* H4SeO3I2 (P1): r²SCAN+D4 magnetic moment 0.00 μB per atom
* Na2FeRhO6 (R3): DFT-PBEsol theoretical density 4.31 g/cm³
* KAgCl2 (I41/amd): DFT-HSE06 theoretical band gap Eg 3.88 eV
* TiFeRuGe (F-43m): DFT-r2SCAN E_f -0.49 eV/atom
* Pt3Ga (P63/mmc): DFT-r2SCAN mean atomic volume 15.0 Å^3/atom [experimental value: Pt3Ga (P4/mbm): volume = 14.76 Å³/atom (diffraction)]
* Li2LaGaS4 (I-42m): DFT-r2SCAN magnetic moment 0.00 μB per atom
* lanarkite (Pb2O(SO4)): DFT-PBE theoretical density 6.57 g/cm³, formation energy ΔEcp relative to the most competing phases -11 meV/atom, cohesive energy (E_coh) 4.45 eV/atom [experimental value: density = 6.92 g/cm³ (lanarkite, given as specific gravity)]
* LiSrSb (Pnma): DFT-HSE06 theoretical direct gap Eg^dir 1.21 eV
* Sr2FeN2 (I4/mmm): DFT-PBE E_f -0.49 eV/atom
* cubic CaZrF6 (Fm-3m): DFT-PBE theoretical density 2.56 g/cm³, formation energy ΔEcp relative to the most competing phases -51 meV/atom, cohesive energy (E_coh) 5.74 eV/atom
* Li2NiAlO4 (P2/m): r²SCAN+U mean atomic volume 8.2 Å^3/atom
* Rb2KFeF6 (C2/m): DFT-HSE06 theoretical direct gap Eg^dir 6.43 eV, theoretical density 3.53 g/cm³